Formula & Space group & Case & expt. & Theory & Result \\
\hline
Eu2H3I & P-3m1 & - & - & HSE & computed minimum direct energy gap 1.68 eV \\
rocksalt YS & - & (1 0 0) facet & - & r²SCAN+rVV10 & electron work function 2.32 eV \\
CrB-type YSi & - & N at an interstitial site (N_i) & - & r²SCAN & change in total magnetic moment of the cell on adding one N atom 0.00 μ_B \\
NbSeF9 & R3 & - & - & r²SCAN+rVV10 & shear modulus 8 GPa; modulus of elasticity 21 GPa \\
Gd2Ti2O7 & Fd-3m & - & bulk modulus 176 GPa (high-pressure X-ray diffraction) & r²SCAN & bulk modulus K 202 GPa \\
PtIn17Se27 & R3 & - & - & r²SCAN+rVV10 & shear modulus 17 GPa; modulus of elasticity 43 GPa \\
Rh3Pd & P4/mmm & (0 0 1) facet & - & the study of adsorption in the RPA (on RPBE's orbitals and structures) & ΔE_RPA(top − best non-top site) for CO 0.01 eV; ΔE_RPA (top − best non-top site) for H adsorption 0.35 eV \\
Ta4Ga2N & Pbam & neutral vacancy on the N sublattice (V_N) & - & r²SCAN & ΔM_tot per vacancy 0.00 μ_B \\
NaNbS2 & P63/mmc & - & - & r²SCAN & heat of formation -1.43 eV per atom \\
NaLi2In6 & Immm & - & - & r²SCAN & shear modulus 20 GPa; modulus of elasticity 50 GPa \\
SrPrInO4 & P212121 & - & - & HSE & heat of formation -2.58 eV per atom \\
CaVSiO5 & P21/c & - & - & r²SCAN+U & largest site-resolved magnetic moment 0.74 μ_B; magnetisation μ0M 0.00 T; FM stabilisation energy against the most favourable competing order -1 meV per magnetic atom \\
BaIn2P2 & P21/m & (0 0 1) facet & - & r²SCAN+rVV10 & surface energy γ 0.57 J/m^2 \\
Li3InNb8O22 & P1 & - & - & r²SCANh & heat of formation -2.74 eV per atom \\
Ca2CoRu3B4 & C2 & (1 1 0) facet, spin polarisation off & - & r²SCAN & surface energy γ 1.52 J/m^2 \\
Pd7In & Fm-3m & (111) surface & - & RPBE & Ead of H using RPBE -0.50 eV \\